Computed values

CoNiP2 [P-3m1]
functional: r2SCAN meta-GGA
volume: 12 Å³/atom

A15 Nb3Ge [Pm-3n]
functional: DFT (PBEsol)
volume: 17 Å³/atom
observed: volume = 17.25 Å³/atom (diffraction)

CdMgPbTe₄Zn [Cm, monoclinic], superlattice period 2 + 2
functional: PET-OMat-S (machine-learned potential)
volume: 35 Å³/atom

KLiNbO₆Ta [R3, rhombohedral], superlattice period 1 + 1
functional: r²SCAN+D3(BJ)-ATM
volume: 12 Å³/atom